formula  symmetry  case  method  calculated band-gap energy [eV]  measured
H₂TeO₃  P1  -  r²SCAN+D3(BJ)  3.9  -
HgCd4Te5  I-4  on the lattice of HgZn4Te5  LAK  1.5  unstrained HgCd4Te5 (alloy, F-43m): band gap = 1.05 eV (300 K, optical transmission)
YSb  F-43m  -  DFT-HSE06  2.2  -
BaAl₂SnO₆ (barium aluminum tin oxide)  R32  -  RPBE  0.4  -